C11H8BrN3O (P-1): calculated and measured properties

### Volume
| source | value | notes |
|---|---|---|
| r²SCAN+rVV10 | 10.28 Å³/atom | calculated |
| PET-OMat-S+D3(BJ) (machine-learned potential) | 10.64 Å³/atom | calculated |
| r²SCAN+D3(BJ) | 10.41 Å³/atom | calculated |
| HSE06+D3 | 10.87 Å³/atom | calculated |
| rVV10 | 10.42 Å³/atom | calculated |
| measured | 10.93 Å³/atom | 173 K, diffraction |